Calculated properties

Calculations on C2 Cu1 Na1 (P4/mmm) (uniaxial [100] strain of +1%) with PBEsol (remark: doubtful) yield a static ε_r of 7.0. With HISS, we obtain for Al1 Ga1 Mg1 S2 Se1 Te1 (P1) a cell volume per atom of 25.3 A^3/atom. With PBEsol, we obtain for YTi2N3 (P-3m1) a bulk elastic modulus of 246 GPa. With LAK, we obtain for Ba2SrNa (F-43m) (remark: doubtful) an average Fermi velocity of 2.522 10⁵ m/s. With r²SCAN+rVV10, we obtain for Co2NiAl3 (C2/m) an average DOS within approximately ±0.2 eV of the Fermi level of 0.428 states/eV per atom. Calculations on ordered Hf0.5Zr1.5TaN3 (P-6m2) (lattice fixed to that of HfTa2Nb3N6) with HISS yield an average DOS within approximately ±0.4 eV of the Fermi level of 0.274 states/eV per atom. With LDA, we obtain for Pb3 Se1 Sn1 Te3 (P4/mmm) a G_VRH of 30.28 GPa, a Young's modulus (Voigt–Reuss–Hill average) of 75.90 GPa, a c11 of 91.38 GPa, a c12 of 57.89 GPa, a c13 of 5.57 GPa and a c33 of 140.9 GPa. Calculations on Si2CSn (Fmm2) (+2.4% biaxial strain in the (001) plane) with PBEsol yield an elastic strain energy of 12.28 meV per atom and a half-trace of the in-plane stress tensor (compression negative) of 4.402 GPa. Calculations on S2 Se1 Zn3 (I-4m2) (-1.5% equibiaxial strain in (100), other strain components zero) with Stillinger-Weber (force field) yield an elastic strain energy of 5.887 meV per atom and a half-trace of the in-plane stress tensor (compression negative) of -3.177 GPa. With TPSS, we obtain for Ca2MgY (P4mm) an average DOS within approximately ±0.2 eV of the Fermi level of 1.433 states/eV per atom and an average Fermi velocity of 2.031 10⁵ m/s. Calculations on Ge1 V1 Zr1 (I4/mmm) with HSE06 yield a lowest Γ-point phonon frequency excluding acoustic modes (imaginary reported as negative) of 129.0 cm^-1. With HSE06, we obtain for Au1 Ti1 Zn1 (P4mm) an average DOS within approximately ±0.2 eV of the Fermi level of 0.380 states/eV per atom, a spin polarization ratio near the Fermi energy of 17.77 % and a max. atomic spin moment m_s of 0.899 μ_B. With HSE06, we obtain for Na2HgSnSSe3 (Cm) a formation energy per atom of -0.72 eV per atom. Calculations on ordered Hf0.5Zr0.5S1.5Te0.5 (Cm) with r²SCAN+D3(BJ) (remark: without LO-TO splitting) yield a highest-frequency Γ mode without LO–TO splitting of 313 cm^-1. With HSE06, we obtain for Na2TlCl3 (Immm) (remark: without LO-TO splitting) a highest-frequency Γ mode without LO–TO splitting of 170 cm^-1. With r2SCAN, we obtain for O6 Ra2 Sn1 Zr1 (Fm-3m) (biaxial ε_∥ = -1%, (001) plane) a lowest Γ-point phonon frequency excluding acoustic modes (imaginary reported as negative) of 97.67 cm^-1, an average ε_∞ of 4.369, a long-wavelength index of refraction (isotropic average) of 2.090 and a double refraction (n_e − n_o) of 0.000. With PBEsol+DMFT, we obtain for In1 N1 V2 (R-3m) a largest screened d-shell local moment in the paramagnetic phase of 0.385 μ_B, a largest instantaneous d-shell magnetic moment of 1.877 μ_B and a quasiparticle mass renormalization of 1.419. Calculations on ordered Cs2AuP0.5As0.5 (Amm2) with HSE06 yield a calculated energy band gap of 1.35 eV. With PET-OMat-S (machine-learned potential), we obtain for Ag2 Cl6 Pb1 Sn1 (R3) a c44 of 3.92 GPa, a frequency of the highest optical mode at Γ in the computed cell of 217.7 cm^-1, a VRH Poisson's ratio of 0.407, a longitudinal wave velocity of the polycrystalline aggregate of 2.243 km s⁻¹, a v_t (polycrystal) of 0.887 km s⁻¹ and a Debye characteristic temperature from elastic data of 97.32 K. With r²SCAN+rVV10, we obtain for CoNiW2P4 (P-3m1) an average DOS within approximately ±0.2 eV of the Fermi level of 0.304 states/eV per atom. As measured, unstrained PdTe (P63/mmc) has a volume of 21.17 Å³/atom (diffraction). Calculations on kotulskite (palladium monotelluride) (uniaxial [1-100] strain of +2.4%) with HSE06 yield a cell volume per atom of 21.4 A^3/atom. With MACE-MPA-0 (machine-learned potential), we obtain for Au2 Sb1 Zn1 (R3m) a lowest Γ-point phonon frequency excluding acoustic modes (imaginary reported as negative) of 60.16 cm^-1. Calculations on Cl1 Hf1 S2 Tl1 (P21/m) with HSE06 yield an average distance d_avg from Hf to the 6 nearest atoms of 2.539 Å. With HSE06, we obtain for AcCuSeO6 (P312) (on the lattice of AcCuTeO6) an average nearest-neighbor distance of 1.918 Å and an average distance from the Se site to its 6 nearest neighbors of 1.808 Å.